B3LYP run on AsS2 (space group C2/m), in the unit cell of SbS2 finished: calculated smallest valence-to-conduction band gap at the same k-point = 2.312 eV
PBEsol run on AlB2-type BaGa2 finished: softest optical mode frequency at q = 0 (negative if unstable) = 78.91 cm-1
BLYP run on Nb6VAl (space group Cmmm) finished: electronic density of states near the Fermi level (within about 0.2 eV) = 1.107 states/eV per atom
BEEF-vdW run on LaScCu2 (space group P4/mmm) (remark: without LO-TO splitting) finished: top zone-centre optical mode = 189 cm-1
DD-RSH-CAM run on AuCNS (space group R3m) finished: calculated smallest valence-to-conduction band gap at the same k-point = 3.245 eV
HSE06 run on Mo2SSeTe2 (space group R3m), +2.4% biaxial strain in the (0001) plane, other dimensions held finished: calculated E_g = 0.5 eV
HSE06 run on Fe5NiGa2 (space group I4/mmm), biaxial ε_∥ = -3%, (100) plane (remark: without LO-TO splitting) finished: top zone-centre optical mode = 315 cm-1
PBEsol run on ordered ZrCuAgIn0.5Al0.5 (space group P-4m2) finished: elastic constant C33 = 150.7 GPa, elastic constant C44 = 63.62 GPa, polycrystalline Poisson's ratio ν (Hill average) = 0.367, polycrystalline longitudinal sound velocity = 4.681 km/s, transverse acoustic velocity v_T in polycrystalline form = 2.143 km/s, elastic Debye temperature θ_D = 280.5 K
PBEsol run on HfWRuC (space group P-6m2), in the unit cell of TiWRuC finished: bulk resistivity at room temperature = 21 micro-ohm cm
PBEsol+DMFT run on Co4Al3Ge (space group P4/mmm), biaxial ε_∥ = -3%, (001) plane finished: largest long-lived d-shell local moment in the paramagnetic state = 0.251 Bohr magnetons, maximum equal-time d-shell moment = 1.339 Bohr magnetons, mass enhancement factor = 1.464
HSE06+D3(BJ) run on La2PBr2 (space group C2/m) finished: electronic density of states near the Fermi level (within about 0.4 eV) = 0.250 states/eV per atom
HSE06 run on AlW2Mo5 (space group I4/mmm) finished: elastic constant C33 = 382.9 GPa, elastic constant C44 = 114.2 GPa, polycrystalline Poisson's ratio ν (Hill average) = 0.308, polycrystalline longitudinal sound velocity = 5.986 km/s, transverse acoustic velocity v_T in polycrystalline form = 3.152 km/s, elastic Debye temperature θ_D = 421.7 K
PBEsol run on Sn2Ge3SiN8 (space group R3m) finished: softest optical mode frequency at q = 0 (negative if unstable) = 115.8 cm-1, ⟨ε_∞⟩ = 7.201, orientation-averaged phonon thermal conductivity at 300 K = 14.95 W/m·K, κ_L (⊥ c, 300 K) = 14.48 W/m·K, κ_l,avg (300 K, no isotope scattering) = 15.38 W/m·K, direction-averaged n(0) = 2.683
MS2 run on Zr3Ga (space group Pm-3m) finished: mean atomic volume = 20 Å³ per atom
PBEsol run on VAg (space group Pmma) finished: softest optical mode frequency at q = 0 (negative if unstable) = 79.85 cm-1
PET-MAD-S 1.6+D3(BJ) (machine-learned potential) run on MgSnF6 (space group Fm-3m) finished: Voigt–Reuss–Hill shear modulus = 40.97 GPa, polycrystalline Young's modulus (Hill) = 105.4 GPa, elastic constant C11 = 202.5 GPa, elastic constant C12 = 22.26 GPa, elastic constant C44 = 22.63 GPa, polycrystalline Poisson's ratio ν (Hill average) = 0.287
GAM run on Li3Ba2SrP3 (space group R32) finished: mean atomic volume = 25 Å³ per atom
HSE06 run on TaAu5 (space group C2/m) finished: heat of formation = 0.0 eV atom⁻¹
LDA run on NiS (space group Fm-3m) finished: electronic density of states near the Fermi level (within about 0.2 eV) = 0.622 states/eV per atom, ⟨v_F⟩ = 7.211 10⁵ m/s, E − E(R3m) = 161.1 meV/atom
PBEsol run on TiWB2 (space group Amm2) finished: electron-phonon coupling constant λ = 0.184, electron MFP at 300 K = 17.97 nm
PET-OMAD-S (machine-learned potential) run on lautite (CuAsS) finished: mean atomic volume = 19 Å³ per atom [experimental value: volume = 19.35 Å³/atom (298 K, diffraction)]
HSE06 run on Rb2ZnGeTe4 (space group I-42m) finished: calculated smallest valence-to-conduction band gap at the same k-point = 1.673 eV
LDA run on YZnSi (space group I41md) finished: calculated E_g = 0.0 eV
PBEsol run on AlSiCN (space group P3m1) finished: B_0 = 210 GPa